Simulation summary

DD-r²SCANH gives lanthanum scandate in R3c, rhombohedral a computed band gap of 6.71 eV. Experiment gives LaScO3 (Pnma) a band gap of 6.0 eV (onset of optical conductivity).